Computed values

PBE+D3 run on monoclinic Cu₆Sn₅ finished: bulk modulus = 94 GPa; vs observed: bulk modulus = 84.4 GPa (ultrasonic pulse-echo)
MS2 run on Zn₄Si₂O₇(OH)₂·H₂O in Imm2 finished: formation energy = -1.7 eV per atom; vs observed: formation enthalpy = -3865 kJ/mol for Zn4Si2H4O10 (298.15 K, melt solution calorimetry)
optB88-vdW run on orthorhombic PdS₂ finished: lattice constant a = 5.531 Å, lattice constant b = 5.615 Å, lattice constant c = 7.612 Å; vs observed: a = 5.46, b = 5.541, c = 7.531 Å (diffraction, on the paper's own axes)
B3LYP run on Tm2CdS4 in Fd-3m (remark: 4f levels left out) finished: calculated band gap = 2.5 eV; vs observed: optical gap = 2.4 eV (spinel, approximate, optical absorption)
r2SCAN meta-GGA run on tetragonal BiOCl in P4/nmm finished: lattice constant a = 3.896 Å, lattice constant c = 7.569 Å; vs observed: a = 3.891, c = 7.369 Å (diffraction)
revPBE run on SmScO₃ in Pnma finished: volume = 13 Å³ per atom; vs observed: volume = 12.70 Å³/atom (diffraction)
r²SCAN+rVV10 run on Ca₂Mg₅Si₈O₂₂(OH)₂ in C2/m finished: static dielectric constant = 6; vs observed: static permittivity = 8 (tremolite, 298 K)
B3LYP run on Ba₅In₄Te₄S₇ in Imm2, on the r2SCAN+rVV10 structure finished: calculated least direct gap = 2.40 eV; vs observed: band gap = 2.13 eV (optical absorption edge)
SCAN run on BiTaO4 in Pnna finished: calculated least direct gap = 3.40 eV; vs observed: BiTaO4 (P-1): band gap = 2.77 eV (powder, UV-visible diffuse reflectance)
MS2 run on CsBi3Se5 in Pnma finished: formation energy = -0.6 eV per atom
RPBE run on portlandite Ca(OH)₂ finished: highest phonon at Γ with LO-TO splitting = 3751 cm⁻¹
PBE+D3 run on CaSi₂B₂O₈ in Pnma finished: lattice constant a = 8.047 Å, lattice constant b = 7.761 Å, lattice constant c = 8.799 Å; vs observed: a = 8.038, b = 8.752, c = 7.73 Å (danburite (orthorhombic Pnam), 300 K, Pnam setting, X-ray diffraction, on the paper's own axes)
revPBE+D3 run on ilmenite NiTiO3 in R-3 (remark: D3 may have made this false) finished: spin moment of Ni = 1.50 μB; vs observed: ordered moment = 2.2 μB (trigonal, for Ni, 4.2 K)
GGA-PBE run on NiTa₂O₆ in P4₂/mnm finished: lattice constant a = 4.785 Å, lattice constant c = 9.113 Å; vs observed: a = 4.7, c = 9.1 Å (trirutile)
r²SCAN+rVV10, corrected for spin-orbit coupling run on Hg₃Se₂Br₂ in C2/m finished: formation energy = -0.4 eV per atom
DFT-LDA run on chalcocyanite (CuSO₄) finished: volume = 11 Å³ per atom; vs observed: volume = 11.30 Å³/atom (diffraction)